Computed values

Calculations on CoPtSi₂ (P2₁, No. 4) (+1.5% biaxial strain in the (010) plane) with DFT (PBEsol) yield a density of states within about 0.2 eV of the Fermi energy of 0.394 states/eV per atom, an energy relative to the unstrained structure of 3.051 meV atom⁻¹ and a mean biaxial stress (tension positive) of 2.504 GPa.
Calculations on β-Si₃N₄ (+2.4% uniaxial strain along [0001]) with MACE-MPA-0 (machine-learned potential) yield an energy relative to the unstrained structure of 8.150 meV atom⁻¹ and a σ (uniaxial, tension positive) of 10.10 GPa.
Calculations on ordered Al₀.₇₅In₀.₂₅N (Cm, No. 8) (+0.75% uniaxial strain along [010]) with PET-OMat-S (machine-learned potential) yield a volume per atom of 11.9 Å³/atom.
Calculations on Pb₂TiSnO₆ (P4mm, No. 99) (+1% biaxial strain in the (001) plane) with MACE-MPA-0 (machine-learned potential) yield a volume per atom of 13.6 Å³/atom.
With MACE-MPA-0 (machine-learned potential), we obtain for PbTi2HfO6 (P4/mmm) a lowest zone-center optical phonon frequency (negative if imaginary) of -170.6 1/cm.
With DFT (PBEsol), we obtain for Sr₃Ti₂SnO₉ (P4/mmm, No. 123) (-2.4% uniaxial strain along [001]) a strain averaged over the two transverse directions of 0.573 %.
In the lab, MgGeN2 (Pna21) shows a band gap of 4.28 eV (film, optical transmittance). Calculations on MgGeN2 (P3m1) (+1.6% biaxial strain in the (0001) plane) with HSE06 hybrid DFT yield a calculated E_gap of 1.25 eV.
With DFT (PBE), we obtain for a 2D sheet of Ga₃P₂N an average electron effective mass of 0.12 m_e.
Calculations on CdZnSeTe (Pm, No. 6) (+2% biaxial strain in the (001) plane, other dimensions held) with HSE06@PBE yield a calculated min. direct gap of 1.229 eV.
Calculations on CSi3 (P-4m2) (at 3 GPa) with PET-OMAD-S (machine-learned potential) (remark: without LO-TO splitting) yield a highest-frequency Γ mode without LO–TO splitting of 683 1/cm.
Calculations on CoSbH₃ (Cmcm, No. 63) with DFT-LDA yield a volume per atom of 10.1 Å³/atom.
Calculations on Zr₃Ge₃N₈ (Imm2, No. 44) with DFT (PBEsol) yield a Debye temperature from elastic constants of 489.3 K.
With HSE06@PBE, we obtain for ordered Hf₀.₂₅Zr₀.₇₅O₂ (P1, No. 1) (+1.5% uniaxial strain along [001]) a calculated E_gap of 5.67 eV.
Calculations on InGaAsSb (R3m, No. 160) (+1.2% biaxial strain in the (0001) plane) with DFT (PBE) yield a perpendicular strain ε_⊥ along the (0001) normal of -0.648 %.
With SevenNet-l3i5 (machine-learned potential), we obtain for KCu₇O₄ (C2/m, No. 12) (remark: without LO-TO splitting) a highest-frequency Γ mode without LO–TO splitting of 614 1/cm.
Calculations on TiTa₂NbC₄ (R3m, No. 160) with rev-vdW-DF2 yield a density of states within about 0.2 eV of the Fermi energy of 0.311 states/eV per atom.
Calculations on Fe₂HfSi₂ (Pbcm, No. 57) (-1.5% biaxial strain in the (100) plane) with DFT (PBE) yield a longest center-to-vertex distance in the Hf coordination polyhedron of 3.291 angstrom and a perpendicular strain ε_⊥ along the (100) normal of 0.919 %.
With MACE-MPA-0 (machine-learned potential), we obtain for PdSe₂ (Pa3̄, No. 205) (-0.5% biaxial strain in the (111) plane) an energy relative to the unstrained structure of 0.331 meV atom⁻¹ and a mean biaxial stress (tension positive) of -0.523 GPa.
Calculations on Li₂TeO₃ (Cc, No. 9) (+0.5% biaxial strain in the (100) plane) with DFT-LDA yield a lattice constant a of 5.410 angstrom, a lattice parameter b of 9.297 angstrom, a length of lattice vector c of 6.150 angstrom, a calculated density of 4.445 g/cm³, an average distance from each atom to its closest neighbor of 1.912 angstrom and a minimum first-shell coordination distance d_min of O of 1.887 angstrom.
Calculations on ordered InP₀.₂As₀.₈ (I4̄m2, No. 119) with optB88-vdW (remark: doubtful: it includes the strain energy of another functional's geometry) yield a ΔH_f of -0.20 eV/atom.
With DFT (PBEsol), we obtain for BaZrIn₆ (P4/mmm, No. 123) (+2% uniaxial strain along [001]) a density of states within about 0.2 eV of the Fermi energy of 0.466 states/eV per atom, an energy relative to the unstrained structure of 1.601 meV atom⁻¹ and a σ (uniaxial, tension positive) of 1.339 GPa.
With DFT (PBE), we obtain for Zr₃SiO₈ (P2/m, No. 10) a volume per atom of 11.8 Å³/atom.
In the lab, In2O3 (cubic bixbyite, Ia-3) shows a highest zone-centre phonon of 636.2 cm⁻¹ (single crystal, 10 K, Raman spectroscopy). With DFT (PBEsol), we obtain for In₂O₃ (C2/c, No. 15) (remark: without LO-TO splitting) a highest-frequency Γ mode without LO–TO splitting of 658 1/cm.
With DFT (PBEsol), we obtain for WCo₂Ni₂Si₇ (R3m, No. 160) (+1% biaxial strain in the (0001) plane) a perpendicular strain ε_⊥ along the (0001) normal of -0.803 %.